DFT results

Q: What does r²SCAN give for a (20-1)-oriented La$_2$Co surface (#12) (nonmagnetic calculation)?
A: The surface formation energy is 0.49 J m⁻².

Q: What does r²SCAN give for Ba$_{16}$Zr$_3$Ti$_{12}$RuO$_{48}$ (#1)?
A: The calculated band gap is 0.63 eV.

Q: What does r²SCAN give for La2GdO3 (P-3m1)?
A: The equilibrium crystal shape (ECS) elongation is 1, the Wulff shape flatness is 1.02, the area-averaged γ of the equilibrium crystal shape (ECS) is 0.95 J m⁻², the formation energy at a particle size of 5 nm is -2.920 eV/atom and the sphericity (Wulff construction) is 0.931.

Q: What does r2SCAN+U give for 2H-BaMnO$_3$ (#194)?
A: The enthalpy of formation is -2.54 eV/atom.

Q: What does r2SCAN+rVV10 give for Pd$_4$Ag$_7$Au (#2)?
A: The modulus of rigidity is 43 GPa and the Young's modulus is 118 GPa.

Task: estimate the r²SCAN result for a (110)-oriented TaPt$_2$ surface (#63).
Answer: workfunction 4.11 eV

Task: estimate the r2SCAN+rVV10 result for the (01-15) surface of ZrTa2C2 (R-3m).
Answer: workfunction 4.17 eV

Q: What does G0W0@r2SCAN give for Mg2Ga2Se3S2 (P-3m1) (start: r²SCAN)?
A: The smallest vertical quasi-particle gap at the G₀W₀ level with an r²SCAN reference is 2.20 eV and the smallest vertical gap minus band gap by single-shot GW on r2SCAN orbitals is 0.00 eV.

Q: What does r2SCANh give for ordered In$_{0.0625}$Ga$_{0.9375}$N (#229)?
A: The magnetic moment per atom is 0.00 μB/atom.

Q: What does r²SCAN give for a Ni interstitial defect in Sc$_4$HfN$_5$ (#71)?
A: The binding energy of a single interstitial Ni atom is -5.49 eV, the volume occupied by a single inserted Ni atom is 13.9 Å³ and the difference in total cell magnetic moment (with minus without one interstitial Ni atom) is 0.00 Bohr magnetons.

Task: estimate the HSE06+MBD-FI (on r2SCAN+rVV10's structures) result for PbCN$_2$ (#62) (scheme: MBD-FI, parts: layers).
Answer: E$_{exf}$ (HSE06+MBD-FI) 16.7 meV Å⁻²

Experiment gives Ba3Nb2O8 (R-3m) a volume of 17.29 Å³/atom (diffraction).
Q: What does r2SCAN+rVV10 give for palmierite-type Ba$_3$Nb$_2$O$_8$?
A: The atomic volume is 17.1 Å³ per atom.

Task: estimate the HSE result for BaCa$_6$O(PO$_4$)$_4$ (#166).
Answer: calculated E$_g$^dir 6.07 eV and calculated electronic band gap E$_g$ with SOC included 6.07 eV

Q: What does r²SCAN give for Ba2Ca2Cu3HgO8 (P4/mmm)?
A: The maximum local magnetic moment is 0.47 Bohr magnetons, the magnetic polarization J is 0.00 T, the magnitude of the spin polarization at the Fermi level is 0.00 % and the magnetic energy difference ΔE = E$_{other}$ − E$_{FM}$ (lowest-energy other order) is -37 meV per magnetic atom.

Task: estimate the the study of doping limits (r2SCAN, against HSE06's band edges) result for ZrGe$_2$O$_6$ (#60).
Answer: n-type doping limit below the conduction band minimum 0.14 eV

Task: estimate the r²SCAN result for Nb$_5$Re (#65).
Answer: area-averaged γ of the equilibrium crystal shape (ECS) 2.59 J m⁻², area fraction of the dominant facet family in the Wulff shape 39.4 %, Wulff shape flatness 1.02, equilibrium crystal shape (ECS) elongation 1.01, sphericity (Wulff construction) 0.96 and formation energy at a particle size of 5 nm 0.191 eV/atom

Task: estimate the GGA-PBEsol result for Ba2LaAsO6 (Fm-3m).
Answer: magnetic moment per atom 0.00 μB/atom

Q: What does r2SCAN+rVV10 give for the (111) surface of Sc3ZrO6 (Ia-3)?
A: The ionisation energy is 3.51 eV.

Q: What does r²SCAN give for LaCoB (#129)?
A: The maximum local magnetic moment is 0.07 Bohr magnetons, the magnetic polarization J is 0.08 T and the magnitude of the spin polarization at the Fermi level is 3 %.

Task: estimate the HSE result for BaHgO$_2$ (#166).
Answer: calculated E$_g$^dir 4.02 eV

Task: estimate the r²SCAN result for ordered Cd$_{0.25}$Zn$_{0.75}$O (#156) (remark: no self-trapped carrier was found).
Answer: E$_{ST}$(h⁺) 0.00 eV

Q: What does r²SCAN give for HfRhGa (#189)?
A: The modulus of rigidity is 42 GPa and the Young's modulus is 117 GPa.

Task: estimate the r²SCAN result for the (210) surface of Li4Ag4In (I4/mmm).
Answer: surface formation energy 0.78 J m⁻²

Q: What does r²SCAN give for Na$_2$CaSi$_4$ (#166)?
A: The enthalpy of formation is -0.18 eV/atom.

In the lab, LiVO3 (C2/c) shows a density of 3.005 g/cm³ (single crystal, Archimedes).
Q: What does r2SCAN+rVV10 give for LiVO$_3$ (#14)?
A: The density is 3.09 g/cm3, the decomposition energy (negative if stable) is 11 meV/atom and the cohesive energy E$_c$ is 5.57 eV/atom.

Task: estimate the r²SCAN result for akdalaite (Al$_5$O$_7$(OH)).
Answer: K$_0$ 216 GPa

Q: What does r²SCAN give for AgAu5Ge (P4/mmm)?
A: The enthalpy of formation is 0.02 eV/atom.

Q: What does RPBE give for the (110) surface of AuSi (Cmcm)?
A: The E$_{ads}$(H) from RPBE is 0.241 eV, the CO adsorption energy (RPBE) is -0.38 eV and the DFT-RPBE adsorption energy of atomic hydrogen minus that of CO is 0.62 eV.

When Ba5Nb4O15 (P-3m1) is measured, the band gap is 3.85 eV (layered perovskite).
Task: estimate the HSE result for Ba5Nb4O15 (P-3m1).
Answer: calculated band gap 4.13 eV

Q: What does r²SCAN give for Sc$_4$TiN$_5$ (#139)?
A: The modulus of rigidity is 178 GPa and the Young's modulus is 422 GPa.

Q: What does r2SCAN+rVV10 give for Ga$_3$Ir(NO$_2$)$_4$(NO$_3$)$_{16}$ (#1)?
A: The enthalpy of formation is -0.40 eV/atom.

Task: estimate the r²SCAN result for a (111)-oriented Hf$_2$NbAl surface (#63).
Answer: workfunction 3.68 eV